Computed values

Q: What does HISS+SOC give for BaHfSe3 (110) (Cmcm) (10.0 Å thick layer)?
A: The calculated smallest direct gap is 2.544 eV.

Q: What does HSE12 give for the (100) surface of Hg3Zn2Te5 (Imm2) (6.7 Å film)?
A: The calculated smallest direct gap is 2.040 eV.

Q: What does LDA give for Ge2Sb2SeTe4 (010) (Cm) (11.8 Å thick layer)?
A: The calculated smallest direct gap is 0.777 eV.
In the lab, Ge2Sb2SeTe4 (alloy, R-3m) shows a band gap of 0.59 eV (film, FTIR reflectance and ellipsometry).

Q: What does r2SCAN+SOC give for Tl2Cu2SnSe4 (Fmm2)?
A: The calculated smallest direct gap is 0.217 eV.

Q: What does r2SCAN+rVV10 give for Pb3Sn3S2Se4 (P-3m1) (remark: doubtful: the gap is so narrow that the bands may be crossed or inverted)?
A: The calculated smallest direct gap is 0.026 eV.

Q: What does HSEsol give for a freestanding sheet of LaTlI (P-3m1) (1-layer)?
A: The calculated smallest direct gap is 1.391 eV.

Task: estimate the LDA result for a sheet of PtSSe (P-3m1) (1 layer).
Answer: calculated smallest direct gap 1.589 eV

Task: estimate the vdW-DF3-opt2 result for a freestanding sheet of TiSnPtSe6 (P312) (2-layer).
Answer: calculated smallest direct gap 0.524 eV